Computed values

* AlPS4 [No. 12]: DFT-LDA electron effective mass 0.62 m_e
* alpha-Cr, (311)-oriented surface, 3.8 Å slab: GGA-PBEsol (remark: doubtful) magnetic moment per atom 0.4 μB per atom
* BiLiSrTe3 [No. 11]: GGA-PBEsol calculated VBM–CBM gap 1.1 eV
* SnCo2Sc [No. 123]: GGA-PBEsol V/N 14 Å³ per atom [experimental value: SnCo2Sc (Fm-3m): volume = 14.81 Å³/atom (diffraction)]